First-principles data

compound & symmetry & case & method & remark & result & experimental value \\
\hline
Sc$_2$InGaN$_4$ & Pmm2, orthorhombic & (001) plane strained biaxially by +0.5% & PBE & - & length of lattice vector a 3.224 Å; unit-cell parameter b 4.577 Å; lattice constant c 6.303 Å; mass density 5.900 g/cm3; ⟨d$_{NN}$⟩ 2.216 Å; shortest Ga–neighbor distance in the first coordination shell 2.187 Å & - \\
HoCoZn4 & Pmma & - & PBE & - & length of lattice vector a 7.433 Å; unit-cell parameter b 3.978 Å; lattice constant c 6.707 Å & - \\
tetragonal TiH$_2$ & - & (001) plane strained biaxially by -1.6% & r²SCAN & - & length of lattice vector a 3.148 Å; lattice constant c 4.281 Å; mass density 3.905 g/cm3; ⟨d$_{NN}$⟩ 1.903 Å; shortest Ti–neighbor distance in the first coordination shell 1.903 Å; maximum distance from Ti to its first-shell neighbors 1.903 Å & unstrained TiH2 (I4/mmm): a = 3.2, c = 4.27 Å (80 K); unstrained TiH2 (tetragonal, I4/mmm): density = 3.9 g/cm³ \\
TiWN2 & P-6m2 & at 4 GPa & r²SCAN & - & length of lattice vector a 2.859 Å; lattice constant c 5.477 Å; mass density 11.13 g/cm3; ⟨d$_{NN}$⟩ 2.129 Å; mean distance between the titanium site and the 6 closest atoms 2.177 Å & - \\
Sn$_2$Ge$_2$SSe$_3$ & Pm, monoclinic & - & rev-vdW-DF2 & - & length of lattice vector a 4.423 Å; unit-cell parameter b 3.986 Å; lattice constant c 11.21 Å; mass density 5.478 g/cm3; ⟨d$_{NN}$⟩ 2.641 Å; conventional unit-cell parameter β 90.26 degrees & - \\
Mo$_{10}$Ge$_3$Si$_3$ & Fmm2, orthorhombic & - & PBE & - & length of lattice vector a 4.962 Å; unit-cell parameter b 13.81 Å; lattice constant c 13.88 Å; mass density 8.807 g/cm3; ⟨d$_{NN}$⟩ 2.540 Å; shortest Si–neighbor distance in the first coordination shell 2.534 Å & - \\
FeNi$_2$TeO$_6$ & R3, rhombohedral & (0001) plane strained biaxially by -2% & PBE & not the ground state & length of lattice vector a 5.124 Å; lattice constant c 14.21 Å; mass density 6.117 g/cm3; ⟨d$_{NN}$⟩ 1.991 Å; shortest Fe–neighbor distance in the first coordination shell 1.961 Å; maximum distance from Fe to its first-shell neighbors 2.216 Å & - \\
V$_9$Co$_3$Ge$_7$ & P-6, hexagonal & - & PBE & - & length of lattice vector a 9.227 Å; lattice constant c 3.540 Å & - \\
Pd$_2$CoNiGe$_2$ & P-6m2, hexagonal & - & PBEsol & - & length of lattice vector a 4.068 Å; lattice constant c 5.417 Å; mass density 10.17 g/cm3; ⟨d$_{NN}$⟩ 2.465 Å & - \\
La$_3$YO$_6$ & Cm, monoclinic & - & PBE & - & length of lattice vector a 13.87 Å; unit-cell parameter b 3.902 Å; lattice constant c 6.680 Å; mass density 6.274 g/cm3; ⟨d$_{NN}$⟩ 2.349 Å; conventional unit-cell parameter β 118.2 degrees & - \\
β-InSe & - & under an applied pressure of 1 GPa & PBE+D3(BJ) & - & length of lattice vector a 3.986 Å; lattice constant c 16.45 Å; mass density 5.685 g/cm3; ⟨d$_{NN}$⟩ 2.642 Å; shortest Se–neighbor distance in the first coordination shell 2.642 Å; maximum distance from Se to its first-shell neighbors 2.642 Å & InSe (hexagonal, P63/mmc) at ambient pressure: density = 5.55 g/cm³; InSe (β, P63/mmc) at ambient pressure: a = 4, c = 16.62 Å (exfoliated flakes, X-ray diffraction) \\
CoAu$_2$Ag & I4/mmm, tetragonal & - & PBE & - & length of lattice vector a 4.191 Å; lattice constant c 14.99 Å & - \\
V$_5$B$_2$Si & I4/mcm, tetragonal & - & r²SCAN & - & length of lattice vector a 5.758 Å; lattice constant c 10.71 Å; mass density 5.696 g/cm3; ⟨d$_{NN}$⟩ 2.177 Å & a = 5.81, c = 10.79 Å (T2, X-ray powder diffraction) \\
WMoS$_2$Se$_2$ & P-6m2, hexagonal & (0001) plane strained biaxially by +3.6% & PBE+D3(BJ) & - & length of lattice vector a 3.329 Å; lattice constant c 12.26 Å; mass density 7.082 g/cm3; ⟨d$_{NN}$⟩ 2.494 Å; shortest Se–neighbor distance in the first coordination shell 2.543 Å; maximum distance from Se to its first-shell neighbors 2.543 Å & - \\
LaScAl$_2$O$_6$ & Imm2, orthorhombic & ε_[001] = +1.5%, uniaxial & r²SCAN & - & length of lattice vector a 5.287 Å; unit-cell parameter b 7.374 Å; lattice constant c 5.305 Å; mass density 5.360 g/cm3; ⟨d$_{NN}$⟩ 1.964 Å; shortest Al–neighbor distance in the first coordination shell 1.866 Å & - \\
Sc2AlInN4 & Imma & - & PBEsol & - & length of lattice vector a 6.300 Å; unit-cell parameter b 8.807 Å; lattice constant c 6.274 Å; mass density 5.491 g/cm3; ⟨d$_{NN}$⟩ 2.167 Å; shortest N–neighbor distance in the first coordination shell 2.126 Å & - \\
As & - & sheet, +3% uniaxial strain in its plane, at right angles to a shortest lattice vector & PBEsol & - & length of lattice vector a 3.685 Å; unit-cell parameter b 4.496 Å; ⟨d$_{NN}$⟩ 2.458 Å; thickness d from the bottommost to the topmost atom 2.393 Å; shortest As–neighbor distance in the first coordination shell 2.458 Å; maximum distance from As to its first-shell neighbors 2.498 Å & - \\
YSc$_2$CrO$_6$ & Cmc2$_1$, orthorhombic & - & PBE+U & - & length of lattice vector a 8.447 Å; unit-cell parameter b 10.63 Å; lattice constant c 5.341 Å & - \\
CuAlTi2O6 & R3 & +1.2% biaxial strain in the (0001) plane & r²SCAN & - & length of lattice vector a 5.074 Å; lattice constant c 13.35 Å; mass density 4.724 g/cm3; ⟨d$_{NN}$⟩ 1.909 Å; shortest Al–neighbor distance in the first coordination shell 1.900 Å; maximum distance from Al to its first-shell neighbors 1.981 Å & - \\
ZrTaC$_2$ & P4/mmm, tetragonal & (001) plane strained biaxially by -0.8% & PBE & - & length of lattice vector a 3.219 Å; lattice constant c 4.577 Å; mass density 10.37 g/cm3; ⟨d$_{NN}$⟩ 2.276 Å; shortest Ta–neighbor distance in the first coordination shell 2.276 Å; maximum distance from Ta to its first-shell neighbors 2.288 Å & - \\
TiWCP & R3m, rhombohedral & - & PBEsol & - & length of lattice vector a 3.133 Å; lattice constant c 17.57 Å; mass density 9.160 g/cm3; ⟨d$_{NN}$⟩ 2.214 Å; shortest Ti–neighbor distance in the first coordination shell 2.096 Å; maximum distance from Ti to its first-shell neighbors 2.096 Å & - \\
InAlPAs & Pmm2 & at 0.5 GPa & PBE & - & length of lattice vector a 4.097 Å; unit-cell parameter b 4.127 Å; lattice constant c 5.831 Å; mass density 4.172 g/cm3; ⟨d$_{NN}$⟩ 2.470 Å; shortest In–neighbor distance in the first coordination shell 2.570 Å & - \\
CsK$_2$Ni$_2$F$_7$ & I4/mmm, tetragonal & - & PBE+U & - & length of lattice vector a 4.150 Å; lattice constant c 21.68 Å & - \\
Hf$_5$FeSb$_2$ & I4/mcm, tetragonal & - & PBE & - & length of lattice vector a 10.91 Å; lattice constant c 5.564 Å & - \\
Co$_5$Pd$_3$ & Pm, monoclinic & (100) plane strained biaxially by +1% & PBEsol & - & length of lattice vector a 4.465 Å; unit-cell parameter b 2.627 Å; lattice constant c 8.383 Å; mass density 10.37 g/cm3; ⟨d$_{NN}$⟩ 2.474 Å; shortest Pd–neighbor distance in the first coordination shell 2.542 Å & - \\
W3Ru3AlSi2 & P-62m & - & PBE & - & length of lattice vector a 6.150 Å; lattice constant c 3.999 Å; mass density 11.89 g/cm3; ⟨d$_{NN}$⟩ 2.466 Å; shortest W–neighbor distance in the first coordination shell 2.688 Å; maximum distance from W to its first-shell neighbors 3.385 Å & - \\
SnC & P6$_3$mc, hexagonal & - & PBEsol & - & length of lattice vector a 3.551 Å; lattice constant c 11.61 Å; mass density 6.845 g/cm3; ⟨d$_{NN}$⟩ 2.175 Å; shortest Sn–neighbor distance in the first coordination shell 2.174 Å; maximum distance from Sn to its first-shell neighbors 2.182 Å & - \\
CHfSiO$_6$ & P1, triclinic & - & PBEsol & - & length of lattice vector a 4.322 Å; unit-cell parameter b 5.034 Å; lattice constant c 5.261 Å; mass density 4.923 g/cm3; ⟨d$_{NN}$⟩ 1.519 Å; shortest C–neighbor distance in the first coordination shell 1.326 Å & - \\
MgZnSe$_2$ & P4/mmm, tetragonal & - & PBE & - & length of lattice vector a 3.848 Å; lattice constant c 5.446 Å; mass density 5.099 g/cm3; ⟨d$_{NN}$⟩ 2.721 Å & - \\
Mn3NiGe2O8 & Imma & - & PBE+U & - & length of lattice vector a 6.002 Å; unit-cell parameter b 12.20 Å; lattice constant c 8.789 Å & - \\
MgHgSeTe & R3m, rhombohedral & - & PBEsol & - & length of lattice vector a 4.436 Å; lattice constant c 43.38 Å; mass density 5.815 g/cm3; ⟨d$_{NN}$⟩ 2.691 Å & - \\
LaGaO$_3$ & P6$_3$/mmc, hexagonal & under an applied pressure of 3 GPa & PBEsol & - & length of lattice vector a 3.754 Å; lattice constant c 11.22 Å; mass density 6.225 g/cm3; ⟨d$_{NN}$⟩ 2.004 Å; mean distance between the lanthanum site and the 6 closest atoms 2.379 Å & LaGaO3 (perovskite, Pnma) at ambient pressure: density = 7.208 g/cm³ (from unit-cell volume) \\